[HSE06 hybrid DFT] C6H7ClO4S (P2_12_12_1): calculated Eg = 5.45 eV
[r2SCAN meta-GGA] Mg6Pd2Ag (P-3m1): ⟨q_Bader⟩(Mg) = 1.44 e, ⟨q_Bader⟩(Pd) = -3.48 e, ⟨q_Bader⟩(Ag) = -1.67 e
[r2SCAN meta-GGA] Zr12PdZn3 (P4/mmm): unscreened Drude ħω_p = 2.87 eV, smallest eigenvalue of the unscreened plasma frequency tensor = 2.38 eV, lowest plasmon energy ħω_pl = 14.48 eV, quasi-static Q_LSPR (−ε1/ε2) at 633 nm = 0.43, solar absorptivity of the opaque material = 35 %, light transmittance τv of a 10 nm layer = 22 %
[r2SCAN meta-GGA] HfRh6Al5 (Cmmm): Rh–Al nearest-neighbor distance = 2.58 Å, Hf–Rh nearest-neighbor distance = 2.67 Å
[r2SCAN shifted to the HSE06 gap] GaAm2SbO7 (Imma): refractive index na at 589 nm = 2.44, index of refraction for b-polarized light (589 nm) = 2.34, refractive index along the c axis at 589 nm = 2.38
[r2SCAN meta-GGA] Zr2MnZn6 (P-3m1): E_form = -0.24 eV/atom
[r2SCAN+rVV10 shifted to the HSE06 gap] C8H14O4 (P1): refractive index (589 nm, 24° from c) = 1.55, index of refraction at 589 nm along a principal axis tilted 51° from b = 1.58, refractive index at 589 nm in a direction 24° from the a axis = 1.62
[r2SCAN+rVV10] SnHCl3 (P21/c): H–Cl nearest-neighbor distance = 1.30 Å, Sn–Cl nearest-neighbor distance = 2.56 Å
[r2SCAN+rVV10] NiBr2F8 (P-1): electron effective mass along a direction 7° from [001] = 6.4 m_0, effective mass of electrons at an angle of 15° to [11−1] = 12 m_0, effective mass of electrons at an angle of 13° to [1−10] = 29 m_0
[r2SCAN meta-GGA] C13H22N2O (P-1): r2SCAN band gap before spin-orbit correction = 4.89 eV
[r2SCAN+rVV10] C4H9N3O2 (P21/c): volume per atom = 8.5 Å3/atom; vs measured: volume = 8.97 Å³/atom (298 K, diffraction)
[r2SCAN+rVV10] CsTlPbBi2 (I-4m2): resistivity × MFP, worst axis = 69.5 ×10⁻¹⁶ Ω m²
[r2SCAN+U] MnGa2MoO8 (Cmmm): ⟨q_Bader⟩(Mn) = 2.05 e, ⟨q_Bader⟩(Ga) = 2.05 e, ⟨q_Bader⟩(Mo) = 2.97 e, ⟨q_Bader⟩(O) = -1.14 e
[r2SCAN meta-GGA] SrMg3Ni (Pm-3m): average Bader volume per Sr atom = 23.5 Å3, average Bader volume per Mg atom = 12.9 Å3, average Bader volume per Ni atom = 61.3 Å3
[r2SCAN meta-GGA] SrCa2Zn6 (P6/mmm): volume per atom = 22.6 Å3/atom
[r2SCAN meta-GGA] TiTa (P2_1/m): E_form = 0.05 eV/atom
[r2SCAN+rVV10] CuH10As4O16 (P-1): E_form = -1.16 eV/atom
[r2SCAN+rVV10 shifted to the HSE06 gap] C6H10N8O12Sr (C2/c): RI (long-wavelength limit) = 1.86, ε∞ = 3.47, real refractive index (589 nm) = 2.00, Δn(λ → ∞) = 0.537, birefringence Δn at 589 nm = 0.735, Abbe's number = 6.6
[r2SCAN+rVV10] FeIn2Te4 (I-4): C11 = 42.1 GPa, C12 = 23.7 GPa, C13 = 23.7 GPa, C33 = 40.3 GPa, C44 = 21.1 GPa, C66 = 24.1 GPa
[r2SCAN meta-GGA] Ti6AlSb (Amm2): Ti 3d contribution to N(EF) in states per eV per Ti atom = 0.59, Al 3p contribution to N(EF) in states per eV per Al atom = 0.13, Sb 5s contribution to N(EF) in states per eV per Sb atom = 0.003, Sb 5p contribution to N(EF) in states per eV per Sb atom = 0.053
[r2SCAN meta-GGA] Zr3CoIr2ZnAl2 (Amm2), 193Ir Mössbauer spectroscopy: Ir Mössbauer isomer shift with respect to iridium metal = 1.92 mm/s
[r2SCAN meta-GGA] Ru3PtAl4 (R-3m), 99Ru Mössbauer spectroscopy: average Mössbauer isomer shift (IS) referenced to ruthenium metal = -0.46 mm/s
[r2SCAN meta-GGA] LaYPd3 (Cmcm): ωp = 3.15 eV, Fermi velocity vF (rms) = 3.86 ×10⁵ m/s, product of resistivity and mean free path = 22.1 ×10⁻¹⁶ Ω m², smallest intraband plasma frequency = 2.48 eV, plasma frequency along the direction where it is highest = 3.80 eV, ρλ product along the best axis = 15.7 ×10⁻¹⁶ Ω m²
[r2SCAN meta-GGA] ZnIn2SnF6 (R-3): volume per atom = 16.0 Å3/atom